* Gd1 Nd1 O3 in Cmc2₁: r2SCAN (remark: 4f moments left out) maximum atomic magnetic moment μ_max 6.85 Bohr magnetons, magnetic polarization J 0.00 T, magnetic energy difference ΔE = E_other − E_FM (lowest-energy other order) -2 meV per magnetic atom
* Cs1 F2 H1 O2 Tc1 in Pbcm: r2SCAN maximum atomic magnetic moment μ_max 1.47 Bohr magnetons, magnetic polarization J 0.00 T, magnetic energy difference ΔE = E_other − E_FM (lowest-energy other order) -210 meV per magnetic atom
* Co4 Ta5 Te6 in P-3m1: r2SCAN+rVV10 (remark: the magnetic order is undecided) maximum atomic magnetic moment μ_max 0.61 Bohr magnetons, magnetic polarization J 0.03 T, Fermi-level spin polarization magnitude 20 %, magnetic energy difference ΔE = E_other − E_FM (lowest-energy other order) 0.0 meV per magnetic atom
* Mn1 Sb2 Sr1 in Pnma: r2SCAN maximum atomic magnetic moment μ_max 4.16 Bohr magnetons, magnetic polarization J 0.00 T, Fermi-level spin polarization magnitude 0.0 %, magnetic energy difference ΔE = E_other − E_FM (lowest-energy other order) -327 meV per magnetic atom [lab value: ordered moment = 4 μB (orthorhombic Pnma, single crystal, for Mn, 80 K, single-crystal neutron diffraction)]
* Cr1 F8 Sb1 in C2/c: r2SCAN+U+rVV10 (remark: the magnetic order is undecided) maximum atomic magnetic moment μ_max 2.41 Bohr magnetons, magnetic polarization J 0.21 T, magnetic energy difference ΔE = E_other − E_FM (lowest-energy other order) 0.0 meV per magnetic atom
* Ge1 Sc2 Y1 in I-4: r2SCAN maximum atomic magnetic moment μ_max 0.55 Bohr magnetons, magnetic polarization J 0.33 T, Fermi-level spin polarization magnitude 37 %, magnetic energy difference ΔE = E_other − E_FM (lowest-energy other order) 18 meV per magnetic atom
* Ag1 Fe1 Mn2 S4 in I-42m: HSE06 maximum atomic magnetic moment μ_max 4.28 Bohr magnetons, magnetic polarization J 0.34 T, magnetic energy difference ΔE = E_other − E_FM (lowest-energy other order) -213 meV per magnetic atom
* Bi1 Nb1 Ti2 in Ama2: r2SCAN maximum atomic magnetic moment μ_max 0.74 Bohr magnetons, magnetic polarization J 0.26 T, Fermi-level spin polarization magnitude 28 %, magnetic energy difference ΔE = E_other − E_FM (lowest-energy other order) 18 meV per magnetic atom